First-principles data

We ran hybrid DFT (HSE06) on a (100) slab of ordered PbS₀.₅Se₀.₅ (P4/nmm, no. 129) (film thickness 4.3 Å) and found that its calculated band-gap energy is 2.24 eV. Experimentally, bulk PbS0.5Se0.5 (alloy, Fm-3m) has a band gap of 0.33 eV (300 K).
We ran DFT-PBEsol on the (001) surface of HfTe2 (Fd-3m) (5.6 Å film) and found that its calculated band-gap energy is 0.30 eV.
We ran DFT (r2SCAN) on a (101) slab of ordered Mg₂Si₀.₅Ge₀.₅ (P4/mmm, no. 123) (film thickness 3.6 Å) and found that its calculated band-gap energy is 1.08 eV.
When a (112̄0) slab of ZnCd₂Te₃ (P3m1, no. 156) (film thickness 9.1 Å) is calculated with HSE06@PBE, the calculated band-gap energy is 2.12 eV.
When a (0001) slab of sapphire (Al₂O₃) (film thickness 8.7 Å) is calculated with HSE06@PBE, the calculated band-gap energy is 6.55 eV. Measurements on bulk Al2O3 (α, R-3c) find a band gap of 8.8 eV (300 K).
We ran HSEsol on the (100) surface of HfNF (Pmn21) (6.6 Å film) and found that its calculated band-gap energy is 3.23 eV.
When ordered Si₀.₈₇₅Ge₀.₁₂₅ (P4̄3m, no. 215) is calculated with DFT (LDA), the calculated band-gap energy is 0.26 eV.
We ran HSE06@PBE on HfSiC2 (P3m1) and found that its calculated band-gap energy is 1.93 eV.